Simulation summary

| Compound | Space group | System | measured | Method | Remark | Result |
|---|---|---|---|---|---|---|
| hexagonal cadmium sulphide | - | +3% shear, axes [0001] and [11-20] | unstrained CdS (greenockite, P63mc): band gap 2.4 eV | HSE06 | - | computed band gap 2.16 eV |
| L12 Ag<sub>3</sub>In | - | +1.2% axial strain in the [110] direction | unstrained Ag3In (Pm-3m): volume 17.79 Å³/atom (diffraction) | r2SCAN | - | volume per atom 18.4 Å³/atom |
| Ba<sub>2</sub>GeMg<sub>6</sub>Si<sub>2</sub> | Ima2 | - | - | r2SCAN | - | crystal density 3.190 g/cm³; mean NN distance 2.872 angstrom; a 9.219 angstrom; lattice parameter b 14.66 angstrom; lattice parameter c 8.461 angstrom |
| Co<sub>2</sub>GeIn | Fm-3m | - | - | HSE06 | - | density of states N(E) averaged over approximately E<sub>F</sub> ± 0.2 eV 0.291 states/eV per atom; spin polarisation near the Fermi level -35.53 %; maximum local spin moment 1.166 μ_B |
| BiTa<sub>5</sub> | Cmmm | - | - | BEEF-vdW | doubtful: it includes the strain energy of another functional's geometry | ΔE<sub>f</sub> 0.21 eV atom⁻¹ |
| Zn2AuGaSe4 | I-42m | - | - | PET-MAD-S 1.6 (machine-learned potential) | - | ΔE<sub>f</sub> -0.61 eV atom⁻¹ |
| Na2AgCoCl6 | P-3m1 | - | - | PBEsol | - | volume per atom 24.6 Å³/atom |
| AgCNO | R3m | constrained to the NaNCO lattice | - | evGW@r2SCAN | - | computed band gap 4.66 eV |
| ordered MgSe<sub>0.8</sub>Te<sub>0.2</sub> | R3m | - | - | r2SCAN | - | ΔE<sub>f</sub> -1.37 eV atom⁻¹ |
| AlCoNiPd<sub>3</sub> | P-6m2 | - | - | PBEsol | - | magnetic moment 0.41 μ_B/atom |
| Ag<sub>2</sub>Lu | P6/mmm | - | - | LDA | - | computed band gap 0.00 eV |
| Co<sub>4</sub>InPt<sub>5</sub> | P4/mmm | - | - | r2SCAN | - | volume per atom 14.2 Å³/atom |
| Na2LaInSe4 | P2/m | - | - | WC | - | effective mass of electrons 0.12 m_e |
| C<sub>5</sub>Mo<sub>2</sub>Ti<sub>2</sub>W | R3m | biaxially strained by -2.4% in the (0001) plane | - | PBEsol | - | volume per atom 9.8 Å³/atom |
| Ag8In3Sn | R3m | - | - | PET-MAD-S 1.6 (machine-learned potential) | - | volume per atom 20.2 Å³/atom |
| Pd<sub>5</sub>Si<sub>2</sub>Y<sub>2</sub> | P4/mmm | - | - | SevenNet-l3i5 (machine-learned potential) | - | ΔE<sub>f</sub> -0.94 eV atom⁻¹ |